| formula | symmetry | case | theory | remark | result | observed |
|---|---|---|---|---|---|---|
| Li2SrCaSb2 | P-3m1 | - | HSE06 | - | volume 26.2 Å³ per atom | - |
| LiLa2CuO2Se2 | P-4m2, No. 115 | - | r2SCAN | - | volume 18.4 Å³ per atom | - |
| In4AsP3 | Pm-3m | - | LDA | - | formation energy -0.04 eV per atom | - |
| Ba2Ag3In | Cm, No. 8 | - | SG4 | - | volume 27.7 Å³ per atom | - |
| SrMgS2O8 | R-3 | +3% biaxial strain in the (0001) plane | PBEsol | - | lowest optical phonon at the zone centre (negative if imaginary) 70.16 cm⁻¹ | - |
| monoclinic WO3 | P2_1/c, No. 14 | [010] axis strained uniaxially by +2% | r2SCAN | - | volume 13.5 Å³ per atom | unstrained WO3 (P21/c): volume 13.24 Å³/atom (diffraction) |
| high-temperature tetragonal NbPO5 | - | -0.8% (100) biaxial strain | DD-RSH-CAM | - | calculated band gap 6.77 eV | - |
| Sn2Si2Ge | R3m, No. 160 | [0001] axis strained uniaxially by -2.4% | r2SCAN | - | volume 25.9 Å³ per atom | - |
| AcKSe2 | R-3m | - | RS-DDH | - | calculated band gap 3.85 eV | - |
| YZrSnC | P63mc | - | PBEsol | - | volume 19.4 Å³ per atom | - |
| Ba4P2O | Cmce, No. 64 | - | PBEsol | - | formation energy -1.50 eV per atom | - |
| Ga5PAs3Sb | Imm2, No. 44 | - | optPBE-vdW | - | formation energy -0.29 eV per atom | - |
| Ga6As5N | P31m, No. 157 | - | r²SCAN+rVV10 | - | calculated band gap 0.16 eV | - |
| CuAlSn2O6 | R3, No. 146 | external pressure of 4 GPa | SevenNet-0 (machine-learned potential) | without LO-TO splitting | highest zone-center phonon 657 cm⁻¹ | - |
| Sc3ZnAl3Si2 | P-62m, No. 189 | - | PET-OMat-S (machine-learned potential) | - | formation energy -0.57 eV per atom | - |
| Pb2Zn2STe3 | Pm | - | OFR2 | doubtful: it includes the strain energy of another functional's geometry | formation energy -0.43 eV per atom | - |
| Al4P2AsSb | R3m, No. 160 | external pressure of 4 GPa | r²SCAN0 | - | calculated smallest direct gap 2.459 eV | - |
| YTaAs | I4/mmm, No. 139 | +1.5% (001) biaxial strain | HSE06 | - | calculated band gap 0.00 eV | - |
| Cs2MoOF5 | I4mm, No. 107 | - | HSE06 | doubtful: two programs disagree under PBEsol | volume 22.3 Å³ per atom | - |
| CdZr3N | Pmmm, No. 47 | in the MgZr3N lattice | PBEsol | - | density of states within about 0.2 eV of the Fermi level 0.656 states/eV per atom; Drude plasma energy (mean over directions) 3.304 eV; resistivity times mean free path, ρλ (mean over directions) 17.68 10⁻¹⁶ Ω m² | - |
| V3MoSe2Te6 | P3m1, No. 156 | in the W3MoSe2Te6 lattice | r²SCAN+rVV10 | - | magnetic moment 0.26 μB per atom | - |
| K2AuBr3Cl | Amm2, No. 38 | - | PBEsol | - | density of states within about 0.4 eV of the Fermi level 0.294 states/eV per atom; shear modulus (Hill average) 6.83 GPa; Young's modulus (Hill average) 17.42 GPa; highest zone-centre vibration of the computed cell 240.0 cm⁻¹; Poisson's ratio (Hill average) 0.275; longitudinal speed of sound in a polycrystal 2.324 km/s | - |
| MgZnTe2 | I-42d, No. 122 | - | PBEsol | - | lowest optical phonon at the zone centre (negative if imaginary) 50.68 cm⁻¹ | - |
| ZrRu4Al3 | P4/mmm | - | MACE-MPA-0 (machine-learned potential) | - | lowest optical phonon at the zone centre (negative if imaginary) 103.3 cm⁻¹ | - |